Computed values

Task: estimate the rVV10 result for Cd3Sn2Se2Te3 in #12.
Answer: density of states N(E) averaged over approximately E_F ± 0.2 eV 0.175 states/eV per atom

Q: What does LDA give for Zr3S2Se2Te2 in #156 (P3m1 order with 33% unlike pairs)?
A: The density of states N(E) averaged over approximately E_F ± 0.4 eV is 0.297 states/eV per atom.

Q: What does r2SCAN+rVV10 give for Ga2B4As3Sb3 in P3m1?
A: The calculated minimum direct band gap is 0.364 eV.

Task: estimate the LAK result for TaFe6Ga in #123.
Answer: density of states N(E) averaged over approximately E_F ± 0.2 eV 0.611 states/eV per atom, near-E_F spin polarization -16.80 % and highest spin moment of any atom 2.530 Bohr magnetons

Q: What does SCAN give for HfZrTi2Nb4Ge4 in Amm2 (at 4 GPa)?
A: The density of states N(E) averaged over approximately E_F ± 0.4 eV is 0.502 states/eV per atom.

Task: estimate the LDA result for Mo2Ru3Ni3 in #187 (remark: doubtful: it includes the strain energy of another functional's geometry).
Answer: formation energy per atom -0.05 eV atom⁻¹

Task: estimate the DD-RSH-CAM result for C10H4Br2N4S4 in #14 (at 4 GPa).
Answer: calculated bandgap energy 2.50 eV

Q: What does HSE06 give for Sc6MoO12 in #148?
A: The K_0 is 180 GPa.

Q: What does TASK give for Ir3CuN in #221?
A: The density of states N(E) averaged over approximately E_F ± 0.2 eV is 0.585 states/eV per atom.

Task: estimate the HSE06 result for Heusler NbCo2Al in Fm-3m.
Answer: density of states N(E) averaged over approximately E_F ± 0.2 eV 0.211 states/eV per atom, near-E_F spin polarization 22.95 % and highest spin moment of any atom 1.396 Bohr magnetons
Experimentally, it has an ordered moment of 0.67 μB (for Co).

Task: estimate the PBEsol result for Ti2CrIr2NiAl2 in #115 (on the lattice of Ti2CrIr2NiGa2).
Answer: total magnetic moment per atom 0.13 μ_B/atom

Q: What does optPBE-vdW give for MgLa2Te4 in #166?
A: The electron effective mass m* is 0.62 m₀.

Task: estimate the r2SCAN result for SnSiFe6Ge4 in #191 (remark: doubtful: it includes the strain energy of another functional's geometry).
Answer: formation energy per atom 0.06 eV atom⁻¹

Q: What does PBEsol give for Ru6PtNi2 in #164?
A: The formation energy per atom is 0.12 eV atom⁻¹.

Task: estimate the PET-OMat-S (machine-learned potential) result for HfSnS4 in #115.
Answer: V/N 23.9 Å^3/atom

Q: What does HSE06+D3(BJ) give for NbSnS2Se2 in #164 (+1% biaxial strain in the (0001) plane)?
A: The calculated bandgap energy is 0.00 eV.

Q: What does TASK give for Ga3Se2S in #156 (+1.5% biaxial strain in the (0001) plane, other dimensions held)?
A: The hole conductivity effective mass (directional harmonic mean) is 0.606 m₀.

Task: estimate the r2SCAN result for ZnSnCl6 in #148.
Answer: V/N 23.1 Å^3/atom

Task: estimate the WC result for CrFe3 in R-3m.
Answer: density of states N(E) averaged over approximately E_F ± 0.2 eV 1.139 states/eV per atom, average electron speed at the Fermi level 3.027 10⁵ m/s, near-E_F spin polarization 21.89 % and highest spin moment of any atom 1.973 Bohr magnetons

Task: estimate the rev-vdW-DF2 result for As in #136.
Answer: density of states N(E) averaged over approximately E_F ± 0.2 eV 0.502 states/eV per atom and average electron speed at the Fermi level 7.006 10⁵ m/s

Q: What does N12 give for Fe6GaSn in P-6m2?
A: The total magnetic moment per atom is 1.56 μ_B/atom.

Q: What does SevenNet-l3i5 (machine-learned potential) give for Ca3CuN2O in #123?
A: The shear modulus (VRH average) is 40.13 GPa, the Hill Young's modulus E_H is 102.6 GPa, the elastic stiffness c11 is 131.4 GPa, the elastic stiffness c12 is 41.47 GPa, the elastic stiffness c13 is 45.91 GPa and the elastic stiffness c33 is 168.0 GPa.

Task: estimate the r2SCAN+rVV10 result for ordered Zr0.5Ti0.5Se2 in #10 (remark: doubtful: the gap is so narrow that the bands may be crossed or inverted).
Answer: calculated bandgap energy 0.03 eV

Task: estimate the LDA result for ScCu7O12 in #204 (+3% biaxial strain in the (110) plane).
Answer: density of states N(E) averaged over approximately E_F ± 0.4 eV 0.493 states/eV per atom